DFT results

Q: What does DFT (LDA) give for YAlPAs in R3m?
A: The me* is 0.49 m0.

Task: estimate the DFT-PBEsol result for AlGaSe3 in R32.
Answer: min. optical phonon freq. at Γ (imag. as negative) 70.08 1/cm

Task: estimate the rev-vdW-DF2 result for TiMoTe4 in P-6m2.
Answer: volume 26.1 Å^3/atom

Q: What does DFT-PBEsol give for PbCl2 (lead chloride) in P4_2/mnm (in the unit cell of PbBr2)?
A: The bulk modulus is 14 GPa.
In experiments on PbCl2 (Pnma), the bulk modulus is 34 GPa (powder, high-pressure XRD equation of state).

Task: estimate the PET-MAD-S 1.6 (machine-learned potential) result for ordered ZrS1.25Te0.25Se0.5 in Cm.
Answer: volume 25.5 Å^3/atom

Q: What does DFT (LDA) give for Cs2AgCrCl6 in P-3m1 (-1% uniaxial strain along [11-20])?
A: The total magnetic moment per atom is 0.30 μB/atom.

Q: What does PBE+D3(BJ) give for HfSSe in P3m1?
A: The volume is 22.9 Å^3/atom.

Q: What does DFT-r2SCAN give for FeAl2O4 in I41/amd?
A: The total magnetic moment per atom is 0.00 μB/atom.

Task: estimate the DFT-PBE result for cubic LaAlO3 in Pm-3m.
Answer: volume 11.1 Å^3/atom
Measurements on LaAlO3 (Pm-3m) find a volume of 11.08 Å³/atom (diffraction).

Q: What does DFT-PBE give for PbSnO2Te in I4mm?
A: The electronic DOS in a window of about ±0.2 eV centered on the Fermi energy is 0.328 states/eV per atom.

Task: estimate the revPBE result for ordered Sn0.5Ge0.5Sb2Se4 in P2/m.
Answer: E_form -0.09 eV per atom

Task: estimate the DFT-r2SCAN result for Pt3PdGe4 (platinum palladium germanide) in Pm (+2% uniaxial deformation along [010], cell otherwise fixed).
Answer: average nearest-neighbour interatomic distance 2.491 Å, shortest bond length from Pd to its first coordination sphere 2.491 Å and distance from Pd to its farthest first-shell neighbor 3.035 Å

Q: What does DFT (LDA) give for LiInTe2 (lithium indium telluride) in P3m1?
A: The min. optical phonon freq. at Γ (imag. as negative) is 24.04 1/cm.

Q: What does SevenNet-0 (machine-learned potential) give for the Fe-Co-Pt-Mn compound Fe2Co3Pt7Mn2 in P4mm?
A: The C44 is 77.18 GPa, the polycrystalline Poisson's ratio ν (Hill average) is 0.254, the longitudinal sound velocity vl (polycrystalline) is 3.163 km/s, the speed of sound (shear waves, polycrystal) is 1.817 km/s and the θD from the mean sound velocity is 250.8 K.

Q: What does PBE+U give for BaMn2Ga2O6 (barium manganese gallium oxide) in I-42m?
A: The E_form is -2.14 eV per atom.

Q: What does PET-OMAD-S+D3(BJ) (machine-learned potential) give for K2Na2H4SeS3 in Cm (remark: doubtful: it relaxed to a cell whose proportions differ from the given one's by over 8%)?
A: The volume is 18.7 Å^3/atom.

Q: What does DFT-PBEsol give for ordered In0.5Al1.5O3 in Pm?
A: The ⟨dNN⟩ (In site, 4-fold coordination) is 2.030 Å.

Task: estimate the PET-OMat-S (machine-learned potential) result for ordered Hg0.5Zn0.5S0.5Se0.5 in P4/mmm.
Answer: volume 20.8 Å^3/atom

Q: What does DFT (LDA) give for the Ru-Co-Ni compound RuCo3Ni2 in Pmmm?
A: The electronic DOS in a window of about ±0.2 eV centered on the Fermi energy is 1.360 states/eV per atom, the spin polarisation in the vicinity of the Fermi level is -26.62 % and the maximum spin magnetic moment on a single atom is 1.623 μ_B.

Q: What does DFT-PBEsol give for Li8VO6 (lithium vanadium oxide) in R-3 (+0.75% (0001) biaxial strain) (remark: doubtful: the average over energy may be far from the value at the Fermi level itself, and can even change the other way)?
A: The electronic DOS in a window of about ±0.4 eV centered on the Fermi energy is 0.242 states/eV per atom.

Task: estimate the DFT-r2SCAN result for Nb2Cr2CN in P4mm (-2.25% (001) biaxial strain).
Answer: cell length a 2.978 Å, c 7.403 Å, crystallographic density Dx 7.991 g/cm³, average nearest-neighbour interatomic distance 2.079 Å, shortest bond length from N to its first coordination sphere 2.037 Å and distance from N to its farthest first-shell neighbor 2.356 Å

Task: estimate the MACE-MPA-0 (machine-learned potential) result for MgZn2Te3 (magnesium zinc telluride) in P3m1.
Answer: E_form -0.62 eV per atom

Task: estimate the DFT-r2SCAN result for ordered NbAs0.75P0.25 in C2 (-1.6% (010) biaxial strain).
Answer: calculated Eg 0.00 eV

Task: estimate the PET-OMAD-S (machine-learned potential) result for ordered Ga0.25Al0.75As0.25Sb0.75 in Cm (-2% (100) biaxial strain).
Answer: volume 26.6 Å^3/atom